First-principles data

## Ge5SiN8 (I-4), +1% biaxial strain in the (001) plane
r2SCAN results
remark: doubtful
harmonic mean of the directional hole effective masses: 1.472 mₑ

## In4Al2P3Sb3 (P3m1), +2.25% uniaxial strain along [0001]
PBE results
mean atomic volume: 29.8 Å³ per atom

## CoAgAl2 (P4/mmm), -2.4% biaxial strain in the (001) plane
PBEsol results
lowest ω_opt(Γ) (< 0 if imaginary): 84.81 cm⁻¹

## rhombohedral LiNbCl6 (lithium hexachloroniobate) (R-3), -1.6% [0001] uniaxial strain
LDA results
harmonic mean of the directional hole effective masses: 0.908 mₑ

## monoclinic Cd4S3Se (Cm), (001) in-plane biaxial strain of -1.5%
HSE06@PBE results
calculated bandgap: 1.70 eV

## rhombohedral Ti2CN (R-3m)
PW91 results
density of states within about 0.2 eV of the Fermi energy: 0.324 states/eV per atom
mean Fermi velocity ⟨v_F⟩: 6.048 10⁵ m/s

## orthorhombic PdPtFeMn (Pmmm)
MACE-MPA-0 (machine-learned potential) results
remark: not the ground state
shear modulus (VRH average): 71.70 GPa
modulus of elasticity (Hill average): 189.7 GPa
Voigt-Reuss-Hill Poisson ratio ν_VRH: 0.323
longitudinal wave velocity of the polycrystalline aggregate: 4.806 km s⁻¹
transverse sound velocity v_t of the polycrystalline aggregate: 2.457 km s⁻¹
elastic-constant Debye temperature T_D: 336.7 K

## monoclinic ReMoS4 (C2/m), -1% [001] uniaxial strain
r2SCAN+D3(BJ) results
mean atomic volume: 17.6 Å³ per atom

## alpha-manganese telluride (P63/mmc), (0001) in-plane biaxial strain of -2%
SCAN results
largest on-site spin moment: 4.130 Bohr magnetons
lab value: unstrained MnTe (NiAs type, P63/mmc): ordered moment = 5 μB (for Mn)

## monoclinic AlGa3As4 (Cm), Cm ordering, 46% unlike pairs
PBE+D3(BJ) results
remark: doubtful: it includes the strain energy of another functional's geometry
heat of formation: -0.32 eV atom⁻¹

## hexagonal ZnPbSSe (P-6m2)
PBE0 results
calculated bandgap: 1.81 eV

## tetragonal Ni9PtFe2 (P4/mmm)
EAM (force field) results
B_0: 176 GPa

## V2O5 (Pbam)
PBE results
heat of formation: -2.27 eV atom⁻¹
lab value: V2O5 (orthorhombic, Pmmn): formation enthalpy = -1558 kJ/mol (298 K)

## RhCoPd2 (C2/m)
SevenNet-l3i5 (machine-learned potential) results
B_0: 196 GPa

## hexagonal RbCl (rubidium chloride) (P63/mmc)
LDA results
mean atomic volume: 38.9 Å³ per atom
lab value: RbCl (Fm-3m): volume = 35.63 Å³/atom (diffraction)

## triclinic InAl2Sc3N6 (P-1), P-1 ordering, 43% unlike pairs
PBEsol results
harmonic mean of the directional hole effective masses: 0.473 mₑ
relative energy vs. Cm ordering: -3.799 meV per atom

## orthorhombic PtIr7 (Cmmm), (010) in-plane biaxial strain of -2.4%
vdW-DF-C09 results
mean atomic volume: 13.9 Å³ per atom

## tetragonal Ir4PtRuSi6 (I-42m), at the lattice parameters of RuPtNi4Si6
PBE results
density of states within about 0.4 eV of the Fermi energy: 0.471 states/eV per atom

## rhombohedral CsO3Br (R3m)
r2SCAN results
electron effective mass m*: 0.91 mₑ

## cubic lead zirconate (Pm-3m)
PBEsol results
mean atomic volume: 14.1 Å³ per atom
lab value: PbZrO3 (Pbam): volume = 14.25 Å³/atom (300 K, diffraction)

## Al2SeS (P3m1), +1.6% biaxial strain in the (0001) plane, other dimensions held
PBE+D3(BJ) results
strain energy: 4.445 meV per atom
average in-plane stress (tensile positive): 1.943 GPa

## Sn2TiS3Se3, 2D sheet, uniaxial strain of +1% parallel to the shortest primitive vector, no Poisson relaxation
PBEsol results
calculated bandgap: 0.00 eV

## beta-Zr (Im-3m)
PBEsol results
mean atomic volume: 21.7 Å³ per atom
lab value: volume = 23.72 Å³/atom (diffraction)

## half-Heusler NiTiSi
r2SCAN results
harmonic mean of the directional hole effective masses: 1.023 mₑ
shear modulus (VRH average): 105.0 GPa
modulus of elasticity (Hill average): 261.3 GPa
second-order elastic constant C11: 295.0 GPa
second-order elastic constant C12: 108.6 GPa

## monoclinic hafnium oxide, (001) in-plane biaxial strain of -2%
PBE results
largest O–ligand distance in the first coordination shell: 2.299 Å
(001) out-of-plane strain: 1.929 %

## beta-silver selenide, (001) in-plane biaxial strain of -0.75%
PET-MAD-S 1.6 (machine-learned potential) results
strain energy: 0.381 meV per atom
average in-plane stress (tensile positive): -0.388 GPa

## fluorite-type barium fluoride
PBE0 results
calculated E_g^dir: 9.380 eV
lab value: smallest direct gap = 11.0 eV (fluorite, single crystal, Γ15-Γ1 interband transition, above exciton peak, reflection spectra)

## anti-La2O3-type Mg3Sb2, (11-20) in-plane biaxial strain of +0.5%
r2SCAN results
calculated E_g^dir: 1.751 eV

## rhombohedral LiSbS2 (R-3m)
LAK results
calculated E_g^dir: 1.473 eV

## pyrophanite (manganese titanate)
rigid-ion Morse (force field) results
mean atomic volume: 11.2 Å³ per atom
lab value: volume = 10.89 Å³/atom (diffraction)

## GeSi6C7 (R3m)
rev-vdW-DF2 results
lattice parameter along the a axis: 2.843 Å
lattice constant c: 66.96 Å
mass density: 3.456 g/cm³
mean nearest-neighbour distance: 1.788 Å
smallest first-neighbour distance of silicon: 1.793 Å
largest Si–ligand distance in the first coordination shell: 2.387 Å

## SrAl2ZrO6 (Imm2)
MACE-MPA-0 (machine-learned potential) results
remark: without LO-TO splitting
highest phonon wavenumber at q = 0 (without LO–TO splitting): 747 cm⁻¹